Calculated properties

* Pt3Zn, slab model of the (111) surface, thickness ≈ 9 Å, Ga substituted for the outermost Zn: PBE calculated bandgap energy 0.00 eV
* Ge4Sn in Imm2: r2SCAN calculated bandgap energy 0.00 eV
* SnSiC2 in R3m, (11-20) surface, film thickness 5.0 Å: PBE calculated bandgap energy 0.20 eV
* HfPdSi in Pnma, (001) surface, film thickness 3.8 Å: HSE03 calculated bandgap energy 0.00 eV
* cubic perovskite LaAlO3: TPSS calculated bandgap energy 3.44 eV [observed: LaAlO3 (perovskite): band gap = 5.6 eV (d-state bandgap)]
* IrNi2CuPtAl5 in Cm: r2SCAN calculated bandgap energy 0.00 eV
* In2AlPAs2 in Cm, (010) surface, film thickness 8.4 Å: PBE0@PBE calculated bandgap energy 2.55 eV
* CdZn4Se5 in R3m, (11-20) surface, film thickness 6.2 Å: rev-vdW-DF2 calculated bandgap energy 1.67 eV [observed: Cd0.2Zn0.8Se (alloy, zincblende, F-43m): band gap = 2.37 eV (film, 300 K, spectroscopic ellipsometry)]